Simulation summary

| crystal | symmetry | system | functional | remark | result | experimental value |
|---|---|---|---|---|---|---|
| MgCrO4 | Cmcm | - | PBEsol | - | density ρ 3.212 g/cm³; average nearest-neighbour interatomic distance 1.713 Å; a 5.474 Å; lattice parameter b 8.330 Å; c 6.361 Å; mean distance d_avg of the 6 nearest atoms from the Mg site 2.088 Å | a = 5.497, b = 8.368, c = 6.147 Å (diffraction, on the paper's own axes) |
| Cu2InGaO4 | P-3m1 | +1.2% biaxial strain in the (0001) plane | PBEsol | - | average volume per atom 13 Å³/atom | - |
| GeSi3O8 | C2/m | on the lattice of SnSi3O8 | PBE | - | theoretical bandgap energy 2.5 eV | - |
| KLaSn2O6 | P4/mmm | -1% biaxial strain in the (110) plane | PBE | - | a 4.082 Å; c 8.160 Å; density ρ 6.246 g/cm³; average nearest-neighbour interatomic distance 2.191 Å; shortest La–neighbor distance in the first coordination shell 2.705 Å; maximum distance from La to its first-shell neighbors 2.911 Å | - |
| NaLaTi2O6 | P4/mmm | +2% biaxial strain in the (110) plane | r2SCAN | - | a 3.878 Å; c 7.983 Å; density ρ 4.895 g/cm³; average nearest-neighbour interatomic distance 2.100 Å; shortest Na–neighbor distance in the first coordination shell 2.694 Å; maximum distance from Na to its first-shell neighbors 2.879 Å | - |
| Pt2CuAl | P4/mmm | +1.2% uniaxial strain along [001] | MACE-MPA-0 (machine-learned potential) | - | elastic strain energy 0.806 meV atom⁻¹; uniaxial stress (tension positive) 1.539 GPa | - |
| ZrVC2 | R-3m | - | r2SCAN | doubtful: it includes the strain energy of another functional's geometry | formation energy -0.7 eV per atom | - |
| GeSi2O6 | C222 | +1.6% biaxial strain in the (001) plane | r2SCAN | - | average volume per atom 15 Å³/atom | - |
| Hf3TiSe8 | - | sheet, +0.5% uniaxial strain in its plane, at right angles to a shortest lattice vector | PBE | doubtful: the gap is so narrow that the bands may be inverted | average electron effective mass 0.43 m₀ | - |
| Hf3VS8 | P-3m1 | -2% biaxial strain in the (0001) plane | rVV10 | - | average volume per atom 21 Å³/atom | - |
| Ni7Al2Si2 | P-6m2 | - | LDA | doubtful: it includes the strain energy of another functional's geometry | formation energy -0.6 eV per atom | - |
| wurtzite MgTe | - | -0.5% biaxial strain in the (0001) plane | PBE | - | softest optical mode frequency at q = 0 (negative if unstable) 39.01 1/cm; ε_∞ (isotropic average) 5.543; orientationally averaged refractive index in the long-wavelength limit 2.354; Δn (n_e − n_o) 0.026 | - |
| ScNbGa2Sb2 | Amm2 | +2.4% biaxial strain in the (001) plane | PBEsol | - | a 4.026 Å; lattice parameter b 4.036 Å; c 14.73 Å; density ρ 7.227 g/cm³; average nearest-neighbour interatomic distance 2.846 Å; shortest Nb–neighbor distance in the first coordination shell 2.905 Å | - |
| GeSi3C4 | P3m1 | +0.75% biaxial strain in the (0001) plane | GFN1-xTB (tight binding) | - | elastic strain energy 1.859 meV atom⁻¹; avg. in-plane stress (+ = tension) 3.408 GPa | - |
| m-HfO2 | - | +3% biaxial strain in the (001) plane | vdW-DF-cx | - | average electron effective mass 1.37 m₀ | - |
| Co2PCl | R3m | at 4 GPa | rev-vdW-DF2 | - | average volume per atom 15 Å³/atom | - |